| Formula | Space group | System | Functional | Remark | Result | observed |
|---|---|---|---|---|---|---|
| orthorhombic SrCaRu2O6 | Imm2 | - | r2SCAN | - | magnetization M 0.40 μB/atom | - |
| β-HgS | - | - | LDA | - | Hill-averaged shear modulus GH 15.89 GPa; isotropic Young's modulus in the Voigt–Reuss–Hill (VRH) scheme 44.06 GPa; stiffness matrix element C11 75.93 GPa; stiffness matrix element C12 59.49 GPa; stiffness matrix element C44 24.64 GPa; ν_VRH 0.387 | C11 81.3 GPa (β, 300 K), C12 62.2 GPa (cubic), C44 26.4 GPa (β, 300 K) |
| In2CTe | R3m | -2% biaxial strain in the (0001) plane | PBEsol | - | strain energy per atom 9.920 meV/atom; ⟨σ∥⟩ (tension positive) -3.145 GPa | - |
| AlB3N4 | Pmm2 | - | rev-vdW-DF2 | - | mean atomic volume 9.6 Å3/atom | - |
| tetragonal PbSnO2 | P4mm | +2.4% biaxial strain in the (001) plane | rev-vdW-DF2 | - | frequency of the lowest Γ-point optical mode (negative values denote imaginary frequencies) 94.11 1/cm | - |
| 8H-ZnS | - | -3% biaxial strain in the (0001) plane | HSE06@PBE | - | calculated minimum direct band gap 3.214 eV | unstrained ZnS (8H, P63mc): band gap 3.83 eV |
| NbAs | I41md | +1.5% biaxial strain in the (100) plane | PBEsol | - | strain energy per atom 5.767 meV/atom; ⟨σ∥⟩ (tension positive) 3.678 GPa | - |
| monoclinic Hf3Nb2Cr3N8 | Pm | +3% biaxial strain in the (100) plane | CHGNet 0.3.0 (machine-learned potential) | - | strain energy per atom 9.433 meV/atom; ⟨σ∥⟩ (tension positive) 4.500 GPa | - |
| monoclinic SbAsF6 | Pm | - | PBE+D3(BJ) | doubtful | lattice parameter a 4.435 Å; longest center-to-vertex distance in the F coordination polyhedron 2.009 Å | - |
| greenockite (CdS) | - | - | MACE-MPA-0 (machine-learned potential) | - | frequency of the lowest Γ-point optical mode (negative values denote imaginary frequencies) 40.04 1/cm | - |
| cubic Pb2SnZrO6 | Fm-3m | - | WC | - | calculated minimum direct band gap 2.473 eV | - |
| cubic Na2WO4 | Fd-3m | - | PBEsol | - | frequency of the lowest Γ-point optical mode (negative values denote imaginary frequencies) 89.99 1/cm | - |
| β-quartz GeO2 | - | at 4 GPa | PBEsol | - | lattice parameter a 5.264 Å; crystallographic density Dx 3.683 g/cc; relative volume variation -4.261 % | GeO2 (rutile, P42/mnm) at ambient pressure: density 6.28 g/cm³ (298 K) |
| hexagonal Mg2SbSe2 | P63/mmc | - | PBE+D3(BJ) | - | mean atomic volume 24.1 Å3/atom | - |
| Fe | I4/mmm | -3% biaxial strain in the (100) plane | PBE | - | calculated Eg 0.00 eV | unstrained Fe (phase not stated): band gap 0 eV (a metal, no gap) |
| trigonal Ca2NCl | P-3m1 | - | GW (G₀W₀@PBE) | - | calculated minimum direct band gap 3.374 eV | - |
| WMoS2Se2 | P3m1 | +2% uniaxial strain along [11-20], other dimensions held | GLLB-SC | doubtful | effective mass of electrons 0.58 m₀ | - |
| tetragonal In4PAsSb2 | I-4 | - | MACE-MPA-0 (machine-learned potential) | - | formation energy -0.17 eV/atom | - |
| RbBe2BO3F2 | R32 | on the lattice of KBe2BO3F2 | HSE06@PBE | - | calculated Eg 8.28 eV | unstrained RbBe2BO3F2 (R32): optical gap 8.18 eV (UV absorption edge) |
| tetragonal Mn2ZnAl | P4/mmm | +2.25% shear strain between [110] and [001] | PET-OMat-S (machine-learned potential) | - | strain energy per atom 2.204 meV/atom; shear stress 2.384 GPa | - |
| trigonal IrPtO4 | P-3m1 | -1.6% biaxial strain in the (0001) plane | PBEsol | - | electronic DOS in a window of about ±0.2 eV centered on the Fermi energy 0.428 states/eV per atom | - |
| rhombohedral ordered Zr0.5Ti0.5Ge | R-3m | +0.8% uniaxial strain along [0001] | PBE | - | calculated Eg 0.00 eV | - |
| tetragonal PbSb2Nb2O9 | I4/mmm | - | PBE+D3(BJ) | - | crystallographic density Dx 7.056 g/cc; average nearest-neighbour interatomic distance 2.094 Å; lattice parameter a 3.898 Å; unit-cell edge length c 24.18 Å; ⟨d⟩ from the Sb site to its 4 NNs 2.255 Å | - |
| TiVFe2 | P4/mmm | - | LDA | - | magnetization M 0.14 μB/atom | - |